First-principles data

* Mo2W2SeTe7 (space group Cm, #8): SOGGA calculated bandgap 0.7 eV
* Ni4Pt3 (space group R3, #146): AM05 calculated bandgap 0.0 eV
* Rb2TeSeS4 (space group P1), +2.4% uniaxial strain along [001], other dimensions held: HSE03+SOC calculated bandgap 1.7 eV
* Ga2Te5 (space group I4/m, #87), +2% uniaxial strain parallel to [100]: LDA calculated bandgap 1.0 eV [measured: Ga2Te5 (I4/m): smallest direct gap 1.36 eV (film, optical absorption corrected for scattering)]
* hexagonal La2O3 (space group P-3m1, #164): r²SCANh calculated bandgap 5.1 eV [measured: band gap 5.4 eV]
* WAlO4 (space group C2/m), +3% biaxial strain in the (100) plane, other dimensions held: HSE06 calculated bandgap 2.2 eV
* AgAuS4 (space group P2/c, #13), +1% biaxial strain parallel to (001): GGA-PBEsol calculated bandgap 0.2 eV
* RuRbO2 (space group C2/c, #15), 1.5 GPa: HLE17 calculated bandgap 0.3 eV
* Pt3CrS8 (space group C2/m, #12): HSE06 calculated bandgap 0.0 eV
* Pd4Pt2La2B (space group I4/mmm, #139), +1% biaxial strain parallel to (001): GGA-PBEsol calculated bandgap 0.0 eV
* NaLi2InF6 (space group R3): HSE06 calculated bandgap 7.7 eV
* Sn6SiGe3 (space group Imm2, #44), 2 GPa: r²SCAN+SOC calculated bandgap 0.0 eV
* ScInCS (space group P2/m): LDA calculated bandgap 0.0 eV
* ReSnF6 (space group R-3, #148): HSE06 calculated bandgap 3.5 eV
* RuTiSr2O6 (space group Fm-3m, #225): SCAN+rVV10 calculated bandgap 0.0 eV
* CaTe (space group R-3m): LDA calculated bandgap 2.1 eV [measured: CaTe (Fm-3m): optical gap 4.1 eV]